DFT results

evGW@r2SCAN gives AlSb in P42/mnm a theoretical min. direct gap of 1.802 eV. Experiment gives AlSb (phase not stated) a smallest direct gap of 2.3 eV (298 K, at zone centre).
HSE06+D3 predicts that alpha-nitrogen (N) (1.5 GPa) has a cell volume per atom of 17.6 Å³/atom.
PBEsol predicts that monoclinic cadmium vanadium telluride CdV2Te4 in C2/m (in the MgV2Te4 lattice) has a maximum site-projected spin moment of 1.976 μ_B.
PBEsol+DMFT gives monoclinic rhodium platinum copper telluride RhPtCu2Te8 in C2/m a largest screened d-shell local moment in the paramagnetic phase of 0.041 μ_B, a maximum instantaneous local moment of a d shell of 1.142 μ_B and a quasi-particle mass in units of the bare band mass of 1.009.
r2SCAN+D3(BJ)-ATM+SOC gives beta-TaNO in P21/c (+0.8% biaxial strain in the (010) plane) a cell volume per atom of 10.7 Å³/atom. In experiments on unstrained TaNO (P21/c), the volume is 10.66 Å³/atom (diffraction).
r2SCAN predicts that monoclinic tantalum oxide Ta2O5 in C2/m ((100) in-plane biaxial strain of +1%) has a static dielectric constant of 16.4. Experiment gives unstrained Ta2O5 (phase not stated) a static permittivity of 25 (bulk material).
WC predicts that monoclinic zirconium vanadium chromium germanide Zr4V3CrGe4 in C2/m has an average DOS within approximately ±0.4 eV of the Fermi level of 0.557 states/eV per atom.
r2SCAN predicts that tetragonal intermetallic FePdPt2 in P4/mmm (under uniaxial strain of +0.75% in the [110] direction) (remark: doubtful) has a Fermi-surface average of vF of 3.930 10⁵ m/s and a spin polarization near EF of -43.56 %.
HSE06 gives triclinic BaAg2HfSe3S in P1 a theoretical min. direct gap of 2.215 eV.
LDA gives tetragonal intermetallic FeIn3 in P42/mnm a theoretical min. direct gap of 0.366 eV.
mBEEF gives monoclinic ordered Ta0.75Nb0.25Pd2 in C2/m a theoretical E_gap of 0.00 eV.
r2SCAN predicts that monoclinic BaSiP2O8 in C2/m has a cell volume per atom of 12.5 Å³/atom.
r2SCAN predicts that orthorhombic Al6P2As3Sb in Pmm2 has a formation energy of -0.58 eV/atom.
PBEsol predicts that orthorhombic magnesium lead sulfide MgPb4S5 in Immm (remark: without LO-TO splitting) has a highest phonon wavenumber at q = 0 (without LO–TO splitting) of 266 1/cm.
SevenNet-l3i5 (machine-learned potential) gives MoIr2 in Cmcm a formation energy of -0.33 eV/atom.
r2SCAN+rVV10 gives tetragonal CuH2N in P-421m (remark: doubtful: the gap is so narrow that the bands may be crossed or inverted) a theoretical E_gap of 0.08 eV.
r2SCAN+SOC gives cubic intermetallic YPdAg4 in F-43m (in the CaPdAg4 lattice) a theoretical E_gap of 0.00 eV.
r2SCAN+SOC predicts that trigonal strontium manganese antimonide SrMn2Sb2 in P-3m1 ((0001) in-plane biaxial strain of -1%) (remark: not the ground state) has a theoretical E_gap of 0.00 eV.
optB86b-vdW gives W4Se5Te3 in P3m1 a cell volume per atom of 22.3 Å³/atom.
LDA predicts that trigonal CV2 in P-3m1 has a lowest zone-center optical phonon frequency (negative if imaginary) of 223.6 1/cm.
HSE06 predicts that MoV2N in P4/nmm (remark: without LO-TO splitting) has a highest phonon wavenumber at q = 0 (without LO–TO splitting) of 575 1/cm.
r2SCAN predicts that tetragonal intermetallic ScZrGa in P4/nmm has a ρ(300 K) of 49.4 μΩ·cm.
HISS gives trigonal In4NAs3 in P3m1 (6 GPa) an average DOS within approximately ±0.2 eV of the Fermi level of 0.029 states/eV per atom.
r2SCAN-L predicts that rhombohedral intermetallic Ti3Mo2 in R-3m ((0001) in-plane biaxial strain of +1%) has a cell volume per atom of 16.5 Å³/atom.
BEEF-vdW predicts that Ba4N2BrI in R-3m has a formation energy of -1.27 eV/atom.
r2SCAN+rVV10 gives trigonal Mo2CrS2Se4 in P3m1 ((0001) in-plane biaxial strain of -3%) (remark: not the ground state; doubtful) an energy difference ΔE with respect to the unstrained lattice of 26.32 meV per atom and a mean in-plane stress σ∥ (positive = tensile) of -7.552 GPa.
PET-OMAD-S (machine-learned potential) predicts that orthorhombic barium tin sulfide Ba3SnS4 in Pmm2 (2 GPa) has a cell volume per atom of 27.9 Å³/atom.
SG4 predicts that BaPt in P63/mmc has a lowest zone-center optical phonon frequency (negative if imaginary) of 54.05 1/cm.
PBEsol predicts that monoclinic BaPbCdO2Br2 in Cm has a harmonic average of the effective mass of holes over crystal directions of 1.930 m₀, a Voigt–Reuss–Hill shear modulus of 15.89 GPa, a Young's modulus E in the Hill approximation of 41.42 GPa, an isotropic Poisson ratio (VRH) of 0.303 and a polycrystalline longitudinal elastic wave velocity vl of 2.955 km s⁻¹.
EAM (force field) gives L11 PtPd (remark: without LO-TO splitting) a highest phonon wavenumber at q = 0 (without LO–TO splitting) of 197 1/cm.
TPSS gives tetragonal intermetallic Co2Pt2CuAl in P4mm (remark: doubtful: it includes the strain energy of another functional's geometry) a formation energy of -0.18 eV/atom.
r2SCAN+rVV10 predicts that rhombohedral molybdenum chloride MoCl6 in R-3 (8 GPa) has a cell volume per atom of 19.6 Å³/atom.